First-principles data

With DFT-PBEsol, we obtain for Au$_{2}$PbPSb (Amm2) a density of states N(E) averaged over approximately E$_{F}$ ± 0.2 eV of 0.364 states/eV per atom. Calculations on BaSi2 (P6/mmm) with DFT-PBE yield an E$_{form}$ of -0.33 eV/atom. Experiment gives BaSi2 (Pnma) a formation enthalpy of -140 kJ/mol (powder, Knudsen effusion vapour pressures). Calculations on Sc5In2N7 (R-3m) with DFT-PBE yield an E$_{form}$ of -1.25 eV/atom. Calculations on HfVN2 (P4/mmm) with SevenNet-0 (machine-learned potential) (remark: without LO-TO splitting) yield a highest-frequency Γ mode without LO–TO splitting of 412 1/cm. Calculations on MgSiAs$_{2}$ (magnesium silicon arsenide) (Pna2$_{1}$) with DFT-PBE (remark: doubtful: it includes the strain energy of another functional's geometry) yield an E$_{form}$ of -0.31 eV/atom. With PBE+D3(BJ), we obtain for TlI$_{3}$ (thallium triiodide) (I4/mmm) (remark: doubtful) a density of states N(E) averaged over approximately E$_{F}$ ± 0.2 eV of 0.595 states/eV per atom and an average Fermi velocity of 7.073 10⁵ m/s. With SevenNet-l3i5 (machine-learned potential), we obtain for C40 chromium disilicide a volume of 11.9 Å³/atom. In the lab, it shows a volume of 12.02 Å³/atom (diffraction). Calculations on Li2HfO3 (C2/m) (+1% biaxial strain in the (001) plane) with DFT (LDA) yield a static dielectric constant κ of 17.5. Calculations on HfZrO$_{4}$ (HZO) (I-4m2) with DFT-HSE06 yield a calculated lowest direct band-gap energy E$_{dir}$ of 5.905 eV. Calculations on zincblende SiGe with SevenNet-l3i5 (machine-learned potential) yield a Hill-averaged shear modulus G$_{H}$ of 39.86 GPa, an E$_{VRH}$ of 102.4 GPa, a relative energy E$_{rel}$ (reference: Imm2 structure) of 21.92 meV atom⁻¹, a Hill-averaged Poisson ratio of 0.284, a H$_{V}$ (empirical estimate) of 6.019 GPa and a longitudinal acoustic velocity (polycrystalline average) of 5.882 km/s. With PET-OMat-S+D3(BJ) (machine-learned potential), we obtain for wurtzite InSb (P63mc) a compression modulus of 38 GPa. Experimentally, InSb (zincblende, F-43m) has a bulk modulus of 47 GPa. Calculations on AgNi$_{3}$F$_{7}$ (Imma) with PBE+U yield a length of lattice vector a of 6.956 angstrom, a lattice parameter b of 10.69 angstrom and a length of lattice vector c of 7.315 angstrom.